DFT results

Formula; Space group; Case; Method; Remark; IP [eV]; measured
KHBr₂; I4/mcm; (100) facet, d_slab = 14.5 Å; DFT-LDA; -; 6.94; -
ThS₂; Fm-3m; (111) facet, d_slab = 11.4 Å; r²SCAN; -; 6.45; -
pyrite-type GeN₂; Pa-3; (001) facet, d_slab = 7.0 Å; DFT-LDA; -; 5.30; -
Rb₂PBr₅; I4mm; (100) facet, d_slab = 11.6 Å; GGA-PBEsol; -; 5.73; -
YAlN₂; Pna2₁; (010) facet, d_slab = 3.5 Å; sX-LDA; -; 4.18; -
CsCuSe; Cmcm; (100) facet, d_slab = 8.2 Å; HSE; -; 3.53; -
SrSnO₃; Cmcm; (110) facet, d_slab = 9.2 Å; r2SCAN+D3(BJ); -; 5.27; SrSnO3 (Pnma): ionisation energy 8.024 eV (film, 11 nm, in situ UPS)
RbScS2; R-3m; (11-20) surface, 11.4 Å film; HISS; -; 5.22; -
SnGeO₃; P2₁/c; 2D form, 2L; r²SCAN; -; 6.10; -
Ga₃Al₂N₂Sb₃; Cm; (010) facet, d_slab = 3.8 Å; vdW-DF3-opt2; -; 5.33; -
In3Al2N4As; R3m; (11-20) surface, 7.0 Å film; r²SCAN; -; 5.02; -
CuMnBiSe3; P21/m; (010) surface, 7.8 Å film; HSE; not the ground state; 5.67; -
Cd₃Hg₂S₄Se; I-4m2; (100) facet, d_slab = 8.3 Å; HSE; -; 6.10; -
PbCdBr2I2; C2/m; sheet, 4 layers; rVV10; -; 6.49; -
AlTiTaO₆; P4₂nm; (100) facet, d_slab = 6.9 Å; r²SCAN; -; 8.17; -
HfSn3S4Se4; Cm; sheet, 2 layers; rVV10; doubtful; 6.38; -